First-principles data

With PBE0, we obtain for NaSc2FeO6 (space group R-3) (on the lattice of NaLa2FeO6) a magnetic moment of 0.30 μB per atom.
Calculations on MgCdZn2O4 (space group Amm2) (-2.4% biaxial strain in the (001) plane) with GGA-PBE yield an electron band mass of 0.18 m0.
Calculations on CKOP (space group R3m) with GGA-PBEsol yield a directionally averaged hole effective mass (harmonic mean) of 1.522 m0.
Calculations on AgBi₂ intermetallic (space group R3̄m) with r2SCAN+rVV10 yield a N(E) within ~0.2 eV of E_F of 0.451 states/eV per atom.
With GGA-PBEsol, we obtain for C₂SiV (space group P3m1) an atomic volume of 10.8 A^3/atom.
With PET-OMat-S (machine-learned potential), we obtain for W₆Mo intermetallic (space group Fmmm) (uniaxial [010] strain of +1.5%, laterally clamped) an energy relative to the unstrained structure of 5.100 meV/atom and a uniaxial stress (+ tensile, − compressive) of 6.670 GPa.
With GGA-PBEsol, we obtain for K2PbSnO3 (space group C2) (+1% biaxial strain in the (001) plane) an atomic volume of 21.2 A^3/atom.
With LDA, we obtain for Hg2GeSe4 (space group Aem2) an atomic volume of 25.2 A^3/atom. Experimentally, Hg2GeSe4 (I-4) has a volume of 25.87 Å³/atom (150 K, diffraction).
Calculations on B82 InNi₂ with PET-OMat-S (machine-learned potential) yield a heat of formation of -0.02 eV atom⁻¹.
With GGA-PBE, we obtain for La₂Bi intermetallic (space group I4/mmm) (+2.25% equibiaxial strain in (001), other strain components zero) a computed E_g of 0.00 eV.
Calculations on a nanosheet of AsBiSeTe₂ with HSE06 yield a computed lowest direct bandgap of 1.433 eV.
Calculations on In6P5As (space group P3m1) with HSE06@PBE yield a computed lowest direct bandgap of 1.006 eV.
With GGA-PBE, we obtain for 2H-SiC (space group P63mc) (remark: doubtful: it includes the strain energy of another functional's geometry) a total energy with respect to the P3m1 structure of 3.20 meV/atom.
With GGA-PBE, we obtain for Al₂AsInSb₂ (space group Imm2) a computed E_g of 0.56 eV.
With GGA-PBE, we obtain for lithium bismuth oxide (Li₃BiO₄) (space group Pmn2₁) a ρ of 4.928 g/cm^3, a ⟨d_NN⟩ of 1.987 Å, an a of 6.622 Å, a lattice parameter b of 5.720 Å, a unit-cell parameter c of 5.227 Å and an average distance from the Bi site to its 4 nearest neighbors of 2.031 Å.
With PET-OMat-S (machine-learned potential), we obtain for Na3CuO2 (space group Ibam) (-0.8% biaxial strain in the (001) plane) an energy relative to the unstrained structure of 0.647 meV/atom and a mean in-plane stress σ_∥ (positive = tensile) of -0.934 GPa.